DFT results

| compound | space group | case | theory | remark | net spin moment [μ_B/atom] | measured |
|---|---|---|---|---|---|---|
| HfCo2Ga | Fm-3m | -1% uniaxial strain along [111] | PBEsol | - | 0.25 | unstrained HfCo2Ga (L2_1, Fm-3m): saturation moment per atom = 0.135 μB |
| Rb$_{2}$CrBr$_{4}$ | I4/mmm, no. 139 | lattice fixed to that of Rb$_{2}$CrCl$_{4}$ | r2SCAN+rVV10 | - | 0.57 | - |
| TiFeCoSi | F-43m | +1.5% biaxial strain in the (001) plane, other dimensions held | LAK | doubtful | 0.25 | unstrained TiFeCoSi (F-43m): saturation moment per atom = 0.3108 μB (magnetometry) |
| VSeBr | P2$_{1}$/m, no. 11 | external pressure of 2 GPa | rVV10 | doubtful: it relaxed to a cell whose proportions differ from the given one's by over 8% | 0.04 | - |
| FeMo$_{2}$Mn | F$\bar{4}$3m, no. 216 | - | r2SCAN | - | 1.03 | - |
| BaIrPdO6 | P312 | - | LAK | - | 0.33 | - |
| Ru2MnGa | Fm-3m | on the lattice of Co2MnGa | r2SCAN | - | 0.54 | - |
| Fe$_{3}$Ag$_{3}$O$_{4}$ | R$\bar{3}$m, no. 166 | - | PBEsol | not the ground state | 1.09 | - |